According to MACE-MPA-0 (machine-learned potential), tetragonal Ga5N4Sb [I-4m2] (remark: doubtful: it relaxed to a cell whose proportions differ from the given one's by over 8%) has a volume per atom of 15 Å³/atom.
At the PET-OMAD-S (machine-learned potential) level, half-Heusler TiPtSn [F-43m] shows a volume per atom of 19 Å³/atom. Experiment gives it a volume of 19.48 Å³/atom (diffraction).
According to B1WC, CdSnSeO6 [P312] has a volume per atom of 12 Å³/atom.
According to SCAN+rVV10, monoclinic barium aluminum oxide (BaAl2O4) [C2] (-2.4% uniaxial strain along [001]) (remark: doubtful) has a volume per atom of 15 Å³/atom. Experimentally, unstrained BaAl2O4 (P6322) has a volume of 14.82 Å³/atom (diffraction).
According to PET-OMat-S (machine-learned potential), orthorhombic Rh3AsP [I212121] (+2.4% biaxial strain in the (100) plane) has a volume per atom of 15 Å³/atom.
At the MACE-MPA-0 (machine-learned potential) level, orthorhombic Sc2Ga3N5 [Imm2] shows a volume per atom of 13 Å³/atom.
At the r2SCAN level, monoclinic TaAu5 [C2/m] (+1.5% biaxial strain in the (001) plane) shows a volume per atom of 18 Å³/atom.
According to r2SCAN+D3(BJ), triclinic antimony(III) bromide (SbBr3) [P-1] (at 3 GPa) has a volume per atom of 30 Å³/atom. As measured, SbBr3 (P212121) at ambient pressure has a volume of 34.39 Å³/atom (diffraction).
At the LDA level, CuGaSe2 [P-4m2] shows a volume per atom of 21 Å³/atom. As measured, CuGaSe2 (I-42d) has a volume of 21.76 Å³/atom (293 K, diffraction).
At the MACE-MPA-0 (machine-learned potential) level, ZrTa2NbSi2 [Cm] shows a volume per atom of 17 Å³/atom.
According to PBEsol, monoclinic InGaAl2Sb2As2 [Cm] (+1.2% uniaxial strain along [010]) has a volume per atom of 27 Å³/atom.
According to PBEsol+D3, rhombohedral disilicon hexabromide (SiBr3) [R-3] has a volume per atom of 31 Å³/atom. When SiBr3 (C2/m) is measured, the volume is 33.76 Å³/atom (173 K, diffraction).
At the r2SCAN level, orthorhombic Ga2Al2BN5 [Imm2] shows a volume per atom of 10 Å³/atom.
According to PBE0+SOC, Mg2PbSe3 [C2/m] has a volume per atom of 23 Å³/atom.
At the BLYP level, tetragonal Ba4SSe3 [P4/mmm] shows a volume per atom of 38 Å³/atom.
According to r2SCAN, B3N2P [I-4m2] (at 20 GPa) has a volume per atom of 7 Å³/atom.
According to r2SCAN+D4, tetragonal In3Al2P5 [I-4m2] has a volume per atom of 23 Å³/atom.
At the PBEsol level, monoclinic Ca2HfTaN4 [P2/m] shows a volume per atom of 12 Å³/atom.
At the r2SCAN+SOC level, orthorhombic VMoP2 [Pmc21] shows a volume per atom of 14 Å³/atom.
At the PBEsol level, anti-ThCr2Si2-type Er2BiO2 shows a volume per atom of 20 Å³/atom.
According to r2SCAN, Hf2InO [R3m] has a volume per atom of 17 Å³/atom.
According to vdW-DF, delta-Sb2Te (+1.6% uniaxial strain along [1-100]) has a volume per atom of 37 Å³/atom.
At the PBEsol level, rhombohedral CdZnAl4O8 [R3m] shows a volume per atom of 10 Å³/atom.
According to PET-OMAD-S (machine-learned potential), cubic Mg7In [Fm-3m] has a volume per atom of 22 Å³/atom.
At the MACE-MPA-0 (machine-learned potential) level, tetragonal Al4CN2O [I-42m] shows a volume per atom of 11 Å³/atom.
At the PBEsol level, monoclinic K2MgZnSTe2 [Cm] shows a volume per atom of 30 Å³/atom.
According to r2SCAN, orthorhombic VCu2 [Immm] has a volume per atom of 12 Å³/atom.
At the SOGGA level, orthorhombic TaW3Mo2 [Cmm2] shows a volume per atom of 16 Å³/atom.
According to SOGGA11, cubic TaMoNiAl [F-43m] has a volume per atom of 15 Å³/atom.
According to r2SCAN+SOC, orthorhombic TaWMo4 [Cmmm] (-3% biaxial strain in the (010) plane) has a volume per atom of 15 Å³/atom.
According to HISS, tetragonal TiZr [I4/mmm] has a volume per atom of 20 Å³/atom.
At the r2SCAN level, rhombohedral Li4BaBi2 [R-3m] shows a volume per atom of 26 Å³/atom.